Computed values

r2SCAN run on Au in No. 225, -2.25% isotropic strain within the (001) plane (remark: doubtful) finished: elastic strain energy = 4.244 meV atom⁻¹
PBE run on PdSiAs in No. 216 finished: heat of formation = -0.07 eV/atom
PET-OMAD-S (machine-learned potential) run on Li2InSn in Fm-3m, at 4 GPa finished: volume per atom = 17.4 Å3/atom
PBE run on CsPbF3 in No. 161 finished: volume per atom = 23.4 Å3/atom; vs lab value: volume = 21.84 Å³/atom (diffraction)
optB86b-vdW run on rock-salt ScN in Fm-3m (remark: doubtful: it includes the strain energy of another functional's geometry) finished: heat of formation = -2.16 eV/atom; vs lab value: formation enthalpy = -284.5 kJ/mol (single crystal, 298 K)
PBE run on YAuCu4 in No. 216, +3% isotropic strain within the (001) plane finished: density = 9.562 g cm⁻³, mean NN distance = 2.634 Å, shortest bond length from Y to its first coordination sphere = 2.932 Å, maximum distance from Y to its first-shell neighbors = 3.126 Å, perpendicular strain ε_⊥ along the (001) normal = -3.143 %
CHGNet 0.3.0 (machine-learned potential) run on fcc Cu finished: volume per atom = 11.8 Å3/atom; vs lab value: volume = 11.49 Å³/atom (180 K, diffraction)
GFN1-xTB (tight binding) run on ordered AlP0.5As0.5 in No. 160, shear strain of +3.6% between the [0001] and [1-100] directions finished: elastic strain energy = 2.405 meV atom⁻¹, shear stress component = 0.982 GPa
r2SCAN run on TiCoGa5 in No. 123, uniaxial strain ε = +2% along [001] finished: density of states N(E) averaged over approximately E_F ± 0.2 eV = 0.361 states/eV per atom
PBEsol run on Ti2AlCu in P4mm finished: wavenumber of the lowest-lying optical phonon at the Brillouin zone centre (negative if imaginary) = 154.9 cm^-1
LDA run on Ge2Sn in No. 156, -2.25% isotropic strain within the (0001) plane finished: density of states N(E) averaged over approximately E_F ± 0.4 eV = 0.168 states/eV per atom
PBE+D3(BJ) run on ordered AlP0.75As0.25 in No. 160 (remark: without LO-TO splitting) finished: highest phonon wavenumber at q = 0 (without LO–TO splitting) = 467 cm^-1